DFT results

CaAl2C2 (#164) by PET-OMAD-S (machine-learned potential) => c44 106.3 GPa, Poisson's ratio (Hill) 0.169, aggregate compressional wave velocity VP 9.325 km s⁻¹, speed of sound (shear waves, polycrystal) 5.886 km s⁻¹, Debye temperature from elastic wave velocities 823.7 K
magnesium orthogermanate (#164) by rigid-ion Morse (force field) => c44 53.78 GPa, highest Γ-point phonon frequency of the simulation cell 882.5 cm^-1, Poisson's ratio (Hill) 0.307, aggregate compressional wave velocity VP 6.684 km s⁻¹, speed of sound (shear waves, polycrystal) 3.529 km s⁻¹, Debye temperature from elastic wave velocities 521.8 K [experiment: Mg2GeO4 (Pnma): longitudinal speed of sound 7.4 km/s (polycrystal, 98.3% dense, 293 K, ultrasonic); Mg2GeO4 (olivine structure, Pnma): transverse speed of sound 4.4 km/s (polycrystal, bulk density 4.028 g/cm3)]
CuInSn2O6 (#146) by PBEsol => c44 38.75 GPa, Poisson's ratio (Hill) 0.328, aggregate compressional wave velocity VP 5.381 km s⁻¹, speed of sound (shear waves, polycrystal) 2.725 km s⁻¹, Debye temperature from elastic wave velocities 393.1 K
Al2SiSe (I-42d) by PET-OMat-S (machine-learned potential) => c44 42.62 GPa, Poisson's ratio (Hill) 0.250, aggregate compressional wave velocity VP 6.122 km s⁻¹, speed of sound (shear waves, polycrystal) 3.536 km s⁻¹, Debye temperature from elastic wave velocities 405.5 K
ordered Cd0.2Hg0.4Zn0.4Te (#160) by PET-OMAD-S (machine-learned potential) => c44 13.10 GPa, Poisson's ratio (Hill) 0.345, aggregate compressional wave velocity VP 3.060 km s⁻¹, speed of sound (shear waves, polycrystal) 1.490 km s⁻¹, Debye temperature from elastic wave velocities 157.2 K
Ti3TaIn2C2 (P3m1) by PET-MAD-S 1.6 (machine-learned potential) => c44 84.32 GPa, Poisson's ratio (Hill) 0.218, aggregate compressional wave velocity VP 5.485 km s⁻¹, speed of sound (shear waves, polycrystal) 3.295 km s⁻¹, Debye temperature from elastic wave velocities 439.2 K
CdAlBiS (#160) by PET-OMAD-S (machine-learned potential) => c44 13.27 GPa, Poisson's ratio (Hill) 0.333, aggregate compressional wave velocity VP 3.492 km s⁻¹, speed of sound (shear waves, polycrystal) 1.746 km s⁻¹, Debye temperature from elastic wave velocities 191.8 K
ordered HgSe0.6Te0.4 (#160) by Stillinger-Weber (force field) => c44 15.01 GPa, Poisson's ratio (Hill) 0.344, aggregate compressional wave velocity VP 2.896 km s⁻¹, speed of sound (shear waves, polycrystal) 1.411 km s⁻¹, Debye temperature from elastic wave velocities 151.4 K